| formula | space group | case | theory | computed Eg [eV] | measured |
|---|---|---|---|---|---|
| KAg3Se2 | C2/m | (110) surface, 8.5 Å film | SCAN | 2.17 | bulk KAg3Se2 (C2/m): optical gap 1.0 eV (roughly, an indirect gap, at an unstated temperature, by UV–vis spectroscopy) |